{"compound": "Ca3GaO", "space_group": "Pm-3m", "system": "Pb substituting for Ga, 1 in 7", "method": "r²SCAN", "average DOS within approximately ±0.4 eV of the Fermi level [states/eV per atom]": 0.498}
{"compound": "Co2AuSe4", "space_group": "I41/amd", "method": "r²SCAN", "average DOS within approximately ±0.4 eV of the Fermi level [states/eV per atom]": 0.409}
{"compound": "Si6C5Ge", "space_group": "P-4m2, no. 115", "system": "neutral vacancy on the Si sublattice (V_Si) (site 1 of 3), 48-atom cell", "method": "r²SCAN", "average DOS within approximately ±0.4 eV of the Fermi level [states/eV per atom]": 0.103}
{"compound": "Hf3WAl8", "space_group": "Cm, no. 8", "method": "HSE", "average DOS within approximately ±0.4 eV of the Fermi level [states/eV per atom]": 0.386}
{"compound": "Ag4CuIn", "space_group": "P3m1, no. 156", "method": "GGA-PBEsol", "remark": "without LO-TO splitting", "top zone-centre optical mode [cm^-1]": 204}
{"compound": "hcp Ru", "space_group": "P63/mmc", "method": "r2SCAN+rVV10", "average DOS within approximately ±0.4 eV of the Fermi level [states/eV per atom]": 0.788}
{"compound": "SrPt2InSb", "space_group": "P2_1/m, no. 11", "method": "GGA-PBEsol", "mean atomic volume [Å³ per atom]": 22.7}
{"compound": "SnPt2S2Se4", "space_group": "C2/m, no. 12", "method": "rVV10", "remark": "without LO-TO splitting", "top zone-centre optical mode [cm^-1]": 274}
{"compound": "Co4B3", "space_group": "C2/c, no. 15", "system": "neutral vacancy on the B sublattice (V_B) (10-fold site), 42-atom cell, B-rich", "method": "SevenNet-l3i5 (machine-learned potential)", "formation enthalpy [eV]": 1.18}
{"compound": "SrTe(10-10) surface", "space_group": "P6_3/mmc, no. 194", "system": "8.0 Å film", "method": "evGW0@PBEsol", "computed bandgap energy [eV]": 4.07, "lab value": "bulk SrTe (Fm-3m): smallest direct gap 3.6 eV (optical spectroscopy)"}
{"compound": "Al5P2Sb3(100) surface", "space_group": "I-4m2, no. 119", "system": "4.2 Å film", "method": "HSE", "electron affinity χ [eV]": 3.56}
{"compound": "Mo2IrRh", "space_group": "Pmm2, no. 25", "system": "neutral Mo antisite on the Rh site (Mo_Rh), 32-atom cell", "method": "v2-sregTM", "average DOS within approximately ±0.4 eV of the Fermi level [states/eV per atom]": 0.830}
{"compound": "Mg2MnI4Br2", "space_group": "C2/m, no. 12", "method": "SCAN+rVV10", "largest atomic spin magnetic moment [μB]": 4.481, "energy relative to the composition-weighted average of Mg2MnI6 and Mg2MnBr6 in their P-31m forms [meV/atom]": 8.160}
{"compound": "Y2C electride(10-11) surface", "space_group": "R-3m, no. 166", "system": "9.1 Å film", "method": "GGA-PBEsol", "work function Φ [eV]": 2.76, "lab value": "Y2C (R-3m): work function 2.9 eV (polycrystal, photoelectron spectroscopy)"}
{"compound": "YAlSi(10-10) surface", "space_group": "P-62m, no. 189", "system": "6.0 Å film", "method": "r2SCAN+SOC", "computed bandgap energy [eV]": 0.00}
{"compound": "ZnCdSn2O6", "space_group": "R3", "method": "MACE-MPA-0 (machine-learned potential)", "mean atomic volume [Å³ per atom]": 12.3}
{"compound": "LiTl", "space_group": "Pm-3m", "system": "(110) surface, 7.2 Å film", "method": "HSE", "remark": "doubtful", "work function Φ [eV]": 3.74}
{"compound": "tetragonal PbTiO3", "system": "Cr substitutional on Ti (Cr_Ti), 1 in 8", "method": "PBEsol+U", "computed max. energy gap near EF [eV]": 1.719, "computed highest occupied to lowest unoccupied eigenvalue gap [eV]": 0.000}
{"compound": "CoNi2Zn", "space_group": "I4/mmm, no. 139", "method": "GGA-PBEsol", "magnetic moment per atom [μ_B/atom]": 0.57}
{"compound": "Fe2PtPdNi8", "space_group": "P4/mmm, no. 123", "system": "neutral vacancy on the Ni sublattice (V_Ni) (site 3 of 3), 48-atom cell, from the pure elements", "method": "GGA-PBEsol", "formation enthalpy [eV]": 1.62}
{"compound": "Hf3Si", "space_group": "Pm-3m, no. 221", "method": "GGA-PBEsol", "average DOS within approximately ±0.2 eV of the Fermi level [states/eV per atom]": 0.900, "mean carrier speed at the Fermi energy [10⁵ m/s]": 3.757}
{"compound": "Cu4Ge2Te3Se3", "space_group": "P1", "method": "r2SCAN+D3(BJ)", "remark": "doubtful: it includes the strain energy of another functional's geometry", "formation enthalpy [eV per atom]": -0.17}
{"compound": "Y3Pd2Al7", "space_group": "R-3m, no. 166", "method": "GGA-PBEsol", "formation enthalpy [eV per atom]": -0.72}
{"compound": "Bi4Ta2O11", "space_group": "P-1, no. 2", "system": "Se substitutional on O (Se_O) (site 4 of 11), 1 in 22", "method": "r2SCAN+D3(BJ)", "ΔE_sub [eV]": 3.49}
{"compound": "Li6S2Se(101) surface", "space_group": "I4/mmm, no. 139", "system": "4.0 Å film", "method": "vdW-DF", "remark": "doubtful: it includes the strain energy of another functional's geometry", "surface energy [J/m2]": 0.55}
{"compound": "NaSbS2", "system": "film with its surfaces parallel to the (001) planes, about 11 Å thick, with Li for the outermost Na", "method": "optB86b-vdW", "ionisation energy [eV]": 5.08}
{"compound": "ZrTiCoPd(110) surface", "space_group": "P4mm, no. 99", "system": "4.2 Å film", "method": "HISS", "average DOS within approximately ±0.2 eV of the Fermi level [states/eV per atom]": 0.836}
{"compound": "ZrS2(001) surface", "space_group": "Fd-3m, no. 227", "system": "12.9 Å film", "method": "r2SCAN+SOC", "ionisation energy [eV]": 6.09, "lab value": "ZrS2 (P-3m1): ionisation energy 6.9 eV (single crystal, (001) face, photoemission threshold)"}
{"compound": "Ta4Mo5", "space_group": "I4/mmm", "system": "(110) surface, 20.3 Å film", "method": "MS0", "work function Φ [eV]": 4.62}
{"compound": "W5Mo3", "space_group": "R32, no. 155", "method": "MACE-MPA-0 (machine-learned potential)", "remark": "without LO-TO splitting", "top zone-centre optical mode [cm^-1]": 197}
{"compound": "SnGe4SiN8", "space_group": "I-4", "system": "neutral N vacancy (next to 2 Ge and 1 Si), 28-atom cell, from the pure elements", "method": "MACE-MPA-0 (machine-learned potential)", "formation enthalpy [eV]": 2.08}
{"compound": "Au4Cu2Zn3", "system": "film with its surfaces parallel to the (001) planes, about 12 Å thick (on the ordered crystal's own axes), with Cd for the outermost Au", "method": "HISS", "average DOS within approximately ±0.2 eV of the Fermi level [states/eV per atom]": 0.249}